PET-OMAD-S (machine-learned potential) gives La1 Nb1 O4 in P-4m2, no. 115 an average volume per atom of 12.6 Å^3/atom. Experiment gives La1 Nb1 O4 (C2/c) a volume of 13.85 Å³/atom (diffraction).
PBE predicts that Al1 N6 Sc5 in C2/m, no. 12 ((001) biaxial strain, ε = +1%) has a longest center-to-vertex distance in the Sc coordination polyhedron of 2.302 angstrom and a strain perpendicular to the (001) plane of -0.512 %.
PBEsol predicts that SiO2 in C2221 has an E_f of -2.88 eV/atom. Measurements on SiO2 (P3121) find a formation enthalpy of -910.9 kJ/mol (298 K, Kubaschewski thermochemical tables).
PBE gives Co1 Ni2 Ru1 Si8 in P2/m, no. 10 ((001) biaxial strain, ε = -1.2%) a lattice parameter a of 6.671 angstrom, a unit cell dimension b of 3.782 angstrom, a c-axis length of 6.827 angstrom, a D_calc of 5.142 g/cm³, an average nearest-neighbour interatomic distance of 2.328 angstrom and a d_min(Ni–first shell) of 2.338 angstrom.